[r²SCAN] K2GaH5 (space group P4/mmm): elastic modulus C13 = 12.62 GPa, elastic modulus C33 = 63.67 GPa, elastic modulus C44 = 17.62 GPa, Hill-averaged Poisson ratio = 0.216, longitudinal acoustic velocity (polycrystalline average) = 4.523 km s⁻¹, transverse elastic wave velocity in the polycrystal = 2.724 km s⁻¹
[r2SCAN+SOC] TaO (space group I-4m2), on the lattice of VO: theoretical VBM–CBM gap = 0.00 eV
[HSE06] Au₂AgSb (space group P4/mmm) (remark: without LO-TO splitting): highest optical phonon frequency at Γ = 126 1/cm
[TASK] AgMnO₂ (space group P-1): maximum local spin moment = 3.809 Bohr magnetons
[PET-OMat-S (machine-learned potential)] Mg₂Cd₃S₄Se (space group I-4m2), lattice fixed to that of Mg₂Zn₃S₄Se: shear modulus (VRH average) = 10.27 GPa, Young's modulus E in the Hill approximation = 29.75 GPa, elastic modulus C11 = 116.6 GPa, elastic modulus C12 = 81.40 GPa, elastic modulus C13 = 93.74 GPa, elastic modulus C33 = 103.5 GPa
[HSE06] magnesium metaniobate (space group P-31m): E_form = -2.80 eV per atom [experimental value: MgNb2O6 (Pbcn): formation enthalpy = -2576 kJ/mol (powder, DSC heat of reaction of MgO with Nb2O5)]
[PET-OMat-S (machine-learned potential)] Mn₂CoGe (space group F-43m): shear modulus (VRH average) = 90.43 GPa, Young's modulus E in the Hill approximation = 239.5 GPa, elastic modulus C11 = 302.6 GPa, elastic modulus C12 = 189.8 GPa, elastic modulus C44 = 124.1 GPa, Hill-averaged Poisson ratio = 0.324
[PET-OMat-S (machine-learned potential)] AgIn₃Sb₃ (space group I4mm) (remark: doubtful: it relaxed to a cell whose proportions differ from the given one's by over 8%; without LO-TO splitting): highest optical phonon frequency at Γ = 98 1/cm
[HSE06] Hf₃Pt₂FeAl₃ (space group P-62m) (remark: without LO-TO splitting): highest optical phonon frequency at Γ = 327 1/cm
[SevenNet-l3i5 (machine-learned potential)] hafnium germanate (space group P-4m2) (remark: without LO-TO splitting): highest optical phonon frequency at Γ = 726 1/cm
[HSEsol] Fe₃Sn (space group P6₃/mmc): density of electronic states g(E) within roughly 0.2 eV on either side of the Fermi level = 0.317 states/eV per atom, spin polarisation near the Fermi level = -22.59 %, maximum local spin moment = 3.011 Bohr magnetons [experimental value: ordered moment = 2.2 μB (for Fe, saturation magnetisation)]
[PBEsol] Ni₂CuAl (space group P4/mmm): density of electronic states g(E) within roughly 0.2 eV on either side of the Fermi level = 0.252 states/eV per atom, ⟨vF⟩ = 4.745 10⁵ m/s, shear modulus (VRH average) = 89.85 GPa, Young's modulus E in the Hill approximation = 232.4 GPa, elastic modulus C11 = 275.1 GPa, elastic modulus C12 = 122.4 GPa
[PBEsol+DMFT] Mn₂Ni₂PdCu (space group I4/mmm), I4/mmm configuration, 56% heteroatomic pairs: largest long-lived d-shell local moment in the paramagnetic state = 3.764 Bohr magnetons, largest instantaneous d-shell magnetic moment = 3.877 Bohr magnetons
[r2SCAN+D3(BJ)] niobium(V) fluoride (space group P4/n), pressure: 4.5 GPa (remark: doubtful): directionally averaged hole effective mass (harmonic mean) = 5.119 m_e
[r²SCAN] Ag₂InGaO₄ (space group P-3m1): shear modulus (VRH average) = 34.85 GPa, Young's modulus E in the Hill approximation = 96.52 GPa, elastic modulus C11 = 200.7 GPa, elastic modulus C12 = 89.73 GPa, elastic modulus C13 = 85.31 GPa
[MS2] MgGa2SnO6 (space group P-3m1) (remark: doubtful: it includes the strain energy of another functional's geometry): E_form = -2.07 eV per atom